Simulation summary

DFT-r2SCAN run on Ti₃Co₄Ge₂Si (space group #156) finished: V/N = 13 Å^3/atom
DFT-r2SCAN run on Pt₄Sn₆Sb₃Te₃ (space group #146) finished: V/N = 27 Å^3/atom
DFT-r2SCAN run on UMn₄Al₈ (space group #139) finished: formation energy per atom = -0.3 eV/atom
DFT-r2SCAN run on Li₈Bi₂O₇ (space group #12) finished: computed energy band gap = 3.3 eV
r2SCAN+rVV10 run on BaBi2 (space group P21/m) finished: formation energy per atom = -0.8 eV/atom
r2SCAN+U+rVV10 run on MnTiI₂Cl₂ (space group #15) finished: V/N = 29 Å^3/atom
r2SCAN+U run on CaLaCoAlO₆ (space group #146) finished: largest atomic magnetic moment = 0.96 μB, μ_0M_s = 0.00 T, energy gain of the FM state over the most stable alternative spin configuration = -2 meV per magnetic atom
rev-vdW-DF2 run on rock-salt RbI (space group Fm-3m) finished: computed energy band gap = 3.7 eV; vs experiment: optical gap = 5.7 eV (lowest absorption peak)
DFT-r2SCAN run on ZrFeH6 (space group F-43m) finished: mass density = 4.26 g/cc, cohesive energy per atom = 3.34 eV/atom
DFT-PBE run on Ca₇Ge (space group #225) finished: formation energy per atom = 0.0 eV/atom
DFT-r2SCAN run on VFe (space group P4mm) finished: V/N = 13 Å^3/atom; vs experiment: VFe (Pm-3m): volume = 12.32 Å³/atom (diffraction)
DFT-r2SCAN run on Na₂MnH₂O (space group #9) finished: formation energy per atom = -0.8 eV/atom
r2SCANh run on monoclinic Li₂ZrO₃ (space group #15) finished: total magnetic moment per atom = 0.0 μB per atom
DFT-PBE run on Cu₃VSe₄ (space group #215) finished: mass density = 5.42 g/cc, cohesive energy per atom = 3.62 eV/atom, density of states at the Fermi energy = 0.30 per eV per atom
r2SCAN+U run on Ni9O8F2 (space group R-3m) finished: mass density = 6.35 g/cc, energy above the convex hull of competing phases = 19 meV/atom
DFT-r2SCAN run on NaAlC (space group #129) finished: V/N = 13 Å^3/atom
DFT-PBE run on ReNi₂Ir (space group #119) finished: formation energy per atom = -0.1 eV/atom
DFT-PBE run on Sc₂NiSi₂ (space group #12) finished: V/N = 16 Å^3/atom
r2SCAN+rVV10 run on La₂CuInSe₅ (space group #36) finished: mass density = 6.52 g/cc, energy above the convex hull of competing phases = 42 meV/atom, cohesive energy per atom = 4.72 eV/atom
DFT-PBE run on AgHgSBr (space group #51) finished: computed energy band gap = 1.3 eV
r2SCAN (on a learned potential's structures, which DFT didn't relax again where its forces were small, with any size correction from that potential's own relaxations) run on Li₂GeO₃ (space group #14), ion: Li, by: vacancy, directions: 1 finished: migration barrier for vacancy-mediated Li diffusion = 0.33 eV
DFT-PBE run on LaBC₇ (space group #40) finished: formation energy per atom = -0.1 eV/atom
DFT-HSE06 run on Nb4O9I2 (space group C2/m) finished: computed minimum direct band gap = 1.88 eV
r2SCAN+U run on RuVO5 (space group Cmc21) finished: mass density = 3.68 g/cc, energy above the convex hull of competing phases = 11 meV/atom
r2SCANh run on cubic ZnIn₂S₄ finished: computed energy band gap = 2.5 eV; vs experiment: band gap = 2.4 eV (spinel, 80 K, photoluminescence and resonant Raman)
DFT-r2SCAN run on NaLu2AuO4 (space group P-3m1) finished: V/N = 14 Å^3/atom
r2SCAN+U run on NaFe₂O₃ (space group #3) finished: total magnetic moment per atom = 0.0 μB per atom
DFT-r2SCAN run on Pa2OsAs (space group R-3m) finished: energy above the convex hull of competing phases = 97 meV/atom, density of states at the Fermi energy = 1.28 per eV per atom
r2SCAN+rVV10 run on Cr2Te2Cl (space group Pnma) finished: computed energy band gap = 0.0 eV
DFT-r2SCAN run on Nb3Au (space group Pm-3n) finished: V/N = 18 Å^3/atom; vs experiment: volume = 17.66 Å³/atom (diffraction)
DFT-r2SCAN run on Li₃CuW₂O₈ (space group #166) finished: total magnetic moment per atom = 0.0 μB per atom
DFT-r2SCAN run on K2NiF4-type Sr₂MnO₄ finished: computed energy band gap = 1.2 eV